First-principles data

Compound; Space group; System; Theory; Remark; Result; measured
CsNaH4N2; Pm; -; DFT-HSE06; -; calculated direct band gap 2.805 eV; -
Ga2Al3P3As2; R3m; biaxial ε_∥ = +0.5%, (0001) plane; DFT-HSE06; -; calculated direct band gap 2.195 eV; -
sodium strontium tin bromide Na2SrSnBr6; R3; -; DFT-HSE06; -; calculated direct band gap 4.256 eV; -
Cd3Zn3S5Se; P3m1; -; DFT-HSE06; -; calculated direct band gap 2.282 eV; -
HfS3; P21/m; +3% uniaxial strain along [010]; r2SCAN+D3(BJ); -; calculated direct band gap 1.593 eV; HfS3 (monoclinic ZrSe3-type, P21/m): smallest direct gap 2.3 eV (nanostructure, UV-vis-NIR absorption)
Ge3P4; P-43m; -; DFT-HSE06; -; calculated direct band gap 0.818 eV; -
AgInTe2; I-42d; at 2 GPa; HISS; -; calculated direct band gap 1.490 eV; AgInTe2 (I-42d) at ambient pressure: smallest direct gap 1.12 eV (300 K, absorption)
Cd4HgS4Te; Imm2; +1% biaxial strain in the (001) plane; DD-r2SCANH+SOC; -; calculated direct band gap 1.252 eV; -
calcium oxide CaO; P63/mmc; -; DFT-HSE06; -; calculated direct band gap 4.475 eV; CaO (phase not stated): smallest direct gap 6.93 eV (85 K, from exciton states)
K2ScSbTe3S; Pm; +2.4% [001] uniaxial strain, lateral dimensions fixed; HSEsol; -; calculated direct band gap 1.957 eV; -
intermetallic LiTaIrAl; F-43m; biaxial ε_∥ = +3%, (001) plane; r2SCANh; -; calculated direct band gap 1.860 eV; -
ordered Cd0.75Hg0.25S; P3m1; -; DFT-HSE06; -; calculated direct band gap 1.537 eV; -
SrCu2SiS4; I-42m; -; DFT-HSE06; -; calculated direct band gap 2.555 eV; SrCu2SiS4 (P31): smallest direct gap 3.4 eV (powder, diffuse reflectance)
AgGaSeTe; I212121; in the unit cell of AgInSeTe; DFT-HSE06; -; calculated direct band gap 0.962 eV; -
CdGePBi; I212121; -; MVS; -; calculated direct band gap 0.234 eV; -
chalcopyrite CdSnAs2; -; ε_[110] = +1%, uniaxial; HISS; -; calculated direct band gap 0.599 eV; unstrained CdSnAs2 (chalcopyrite, I-42d): band gap 0.23 eV (infrared absorption)
barium magnesium bismuth fluoride BaMgBiF; P4/nmm; -; MS2; -; calculated direct band gap 1.006 eV; band gap 0.9 eV (LaOAgS-type (1111) tetragonal, powder, diffuse reflectance)
KNaTl2Br4; P2/m; -; WC; -; calculated direct band gap 2.866 eV; -
PbSbO2I; I4mm; -; DFT-PBEsol; -; calculated direct band gap 1.825 eV; PbSbO2I (alloy, I4/mmm): band gap 2.48 eV (UV/Vis diffuse reflectance)
Cd3ZnS3Te; Pm; biaxial ε_∥ = -0.5%, (010) plane; DFT-HSE06; -; "calculated direct band gap 1.750 eV; energy relative to the unstrained structure 0.352 meV per atom; average in-plane stress (σ_xx + σ_yy)/2 (tensile > 0) -0.428 GPa"; -
Al2BAs3; I-4m2; at 4 GPa; r2SCANh; -; calculated direct band gap 1.724 eV; -
LaThN2I; P21/m; at 2 GPa; r2SCANh; -; calculated direct band gap 3.234 eV; -
BaSb2O6; P4/mmm; -; DFT-HSE06; doubtful; calculated direct band gap 1.230 eV; -
zinc oxide ZnO; R3m; -; DFT-HSE06; -; calculated direct band gap 2.440 eV; ZnO (P63mc): band gap 3.2 eV (300 K)
magnesium zinc oxide MgZn5O6; P-3m1; at 3 GPa; r2SCAN+D3(BJ)-ATM; -; calculated direct band gap 2.096 eV; -
YScN2; Pmmn; +0.75% biaxial strain in the (001) plane; rev-vdW-DF2; doubtful: the gap is so narrow that the bands may be crossed or inverted; calculated direct band gap 0.065 eV; -
ilmenite LiNbO3; -; biaxial ε_∥ = +1%, (11-20) plane; optB88-vdW; -; calculated direct band gap 3.803 eV; unstrained LiNbO3 (R3c): smallest direct gap 4.12 eV (optical absorption)
RbInO2; R3m; on the lattice of KInO2; DFT-PBEsol; -; calculated direct band gap 2.716 eV; -
gold copper aluminum oxide AuCuAl2O4; P-6m2; -; TASK; -; calculated direct band gap 2.818 eV; -
cesium iodide CsI; Fm-3m; -; r2SCANh; -; calculated direct band gap 4.999 eV; CsI (Pm-3m): band gap 6.2 eV
KSiH3; P21/m; -; DFT (LDA); -; calculated direct band gap 1.790 eV; -
CdZnGeSe4; I-4; ε_[100] = -1.2%, uniaxial; DD-RSH-CAM; -; calculated direct band gap 2.137 eV; -